Crystal	Symmetry	Theory	Remark	Result	experiment
indium chloride In$_5$Cl$_9$	R$\bar{3}$c	HSE06	-	calculated minimum vertical gap between the valence and conduction bands 3.71 eV; calculated fundamental gap including spin–orbit effects 3.67 eV	-
ErSI	Pmmn	r²SCAN+rVV10	4f levels left out	calculated minimum vertical gap between the valence and conduction bands 2.92 eV; calculated fundamental gap including spin–orbit effects 2.73 eV; calculated lowest direct energy gap with spin–orbit effects 2.73 eV	-
strontium calcium vanadium oxide Sr$_2$CaV$_2$O$_8$	R$\bar{3}$m	r²SCAN	-	calculated minimum vertical gap between the valence and conduction bands 4.24 eV	-
TlAsTeO6	P312	r²SCAN	-	calculated minimum vertical gap between the valence and conduction bands 2.76 eV; calculated fundamental gap including spin–orbit effects 2.49 eV	-
CaMgSi$_2$O$_6$	C2/c	r²SCAN	-	calculated minimum vertical gap between the valence and conduction bands 5.28 eV	-
CoGe	Pnma	GW (G₀W₀@HSE06)	-	calculated minimum vertical gap between the valence and conduction bands 1.15 eV; calculated fundamental gap including spin–orbit effects 1.02 eV; QP weight at the VBM 0.73; quasiparticle weight at the conduction band minimum 0.74	CoGe (P213): band gap 0 eV (metallic, no gap)
Pb$_5$I$_2$F$_8$	R3m	HSE06	-	calculated minimum vertical gap between the valence and conduction bands 4.27 eV; calculated fundamental gap including spin–orbit effects 2.98 eV; calculated lowest direct energy gap with spin–orbit effects 3.56 eV	-
ReP2O7	P21	HSE06	-	calculated minimum vertical gap between the valence and conduction bands 3.45 eV	-
manganese niobium oxide MnNbO$_4$	Pm	HSE06	-	calculated minimum vertical gap between the valence and conduction bands 3.50 eV	-
potassium manganese gold sulfide K$_2$MnAuS$_4$	Fddd	HSE06	-	calculated minimum vertical gap between the valence and conduction bands 0.18 eV	-
Na$_2$ThGeS$_4$	P2/m	r²SCAN	-	calculated minimum vertical gap between the valence and conduction bands 2.13 eV; calculated fundamental gap including spin–orbit effects 1.87 eV	-
potassium sodium magnesium phosphide KNaMg$_2$P$_2$	P4mm	r²SCAN	-	calculated minimum vertical gap between the valence and conduction bands 2.02 eV	-
cesium lithium samarium bromide Cs$_2$LiSmBr$_6$	Fm$\bar{3}$m	r²SCAN+rVV10	4f levels left out	calculated minimum vertical gap between the valence and conduction bands 4.47 eV	-
lithium plutonium antimonide Li$_3$PuSb$_2$	P$\bar{3}$m1	HSE06	-	calculated minimum vertical gap between the valence and conduction bands 0.45 eV	-
sodium lithium neptunium sulfide NaLiNpS$_3$	P2$_1$/m	HSE06	-	calculated minimum vertical gap between the valence and conduction bands 2.54 eV	-
magnesium bismuth antimonide Mg$_3$BiSb	P$\bar{1}$	HSE06	-	calculated minimum vertical gap between the valence and conduction bands 1.31 eV; calculated fundamental gap including spin–orbit effects 0.91 eV; calculated lowest direct energy gap with spin–orbit effects 0.91 eV	-
NaSc(SO4)2	C2/m	HSE06	-	calculated minimum vertical gap between the valence and conduction bands 6.18 eV; calculated fundamental gap including spin–orbit effects 6.18 eV	-
Li2Ni(PO4)F	Pnma	HSE06	-	calculated minimum vertical gap between the valence and conduction bands 5.47 eV	-
AcV$_3$(BO$_3$)$_4$	R3	r²SCAN+U	-	calculated minimum vertical gap between the valence and conduction bands 1.52 eV; calculated fundamental gap including spin–orbit effects 1.47 eV	-
MgBeS2	I-42d	HSE06	-	calculated minimum vertical gap between the valence and conduction bands 4.18 eV; calculated fundamental gap including spin–orbit effects 4.16 eV	-
TaV(PO$_4$)$_3$	R3c	HSE06	-	calculated minimum vertical gap between the valence and conduction bands 2.66 eV; calculated fundamental gap including spin–orbit effects 2.64 eV	-
K3ZnCl5	I4/mcm	HSE06	-	calculated minimum vertical gap between the valence and conduction bands 5.85 eV; calculated fundamental gap including spin–orbit effects 5.69 eV	-
C$_{10}$H$_8$N$_4$I$_4$	P$\bar{1}$	HSE06	-	calculated minimum vertical gap between the valence and conduction bands 1.99 eV; calculated fundamental gap including spin–orbit effects 1.77 eV; calculated lowest direct energy gap with spin–orbit effects 1.77 eV	-
ScWN3	P21/m	HSE06	-	calculated minimum vertical gap between the valence and conduction bands 2.79 eV; calculated fundamental gap including spin–orbit effects 2.60 eV; calculated lowest direct energy gap with spin–orbit effects 2.80 eV	-